Calculated properties

According to LAK, Pb2CGe in R3m, #160 (remark: doubtful: it includes the strain energy of another functional's geometry) has a formation energy of 1.01 eV per atom. At the HSE06 hybrid DFT level, Sr2YAgS4 in P2/m (remark: doubtful: it includes the strain energy of another functional's geometry) shows a formation energy of -1.85 eV per atom. Measurements on Ti2N (P42/mnm) find a formation enthalpy of -1.373 eV/atom (handbook value quoted as experimental). At the DFT (PBEsol) level, dititanium nitride in P-31m, #162 shows a formation energy of -1.41 eV per atom. At the MACE-MPA-0 (machine-learned potential) level, Zn3Be3Te4Se2 in P1, #1 shows a formation energy of -0.49 eV per atom. At the PET-OMat-S (machine-learned potential) level, Rb2PdSSe in Imm2 shows a formation energy of -0.89 eV per atom. At the r2SCAN+D4 level, Cs2KOCl in P4/mmm shows a formation energy of -1.54 eV per atom. According to MACE-MPA-0 (machine-learned potential), Al6Ge5 in R-3c, #167 has a formation energy of 0.07 eV per atom. According to PET-OMAD-S+D3(BJ) (machine-learned potential), AlIn2Sc2N5 in R3m, #160 has a formation energy of -1.09 eV per atom. At the r2SCAN meta-GGA level, La2SrS2H4 in I4/mmm, #139 shows a formation energy of -1.43 eV per atom. At the DFT (PBEsol) level, Al3GaAs3P in R3m, #160 shows a formation energy of -0.43 eV per atom. At the DFT (PBEsol) level, Sn3Ta4Sc4Ge in I4mm, #107 shows a formation energy of -0.46 eV per atom. According to r2SCAN meta-GGA, In2B4As3Sb3 in P3m1, #156 has a formation energy of 0.20 eV per atom.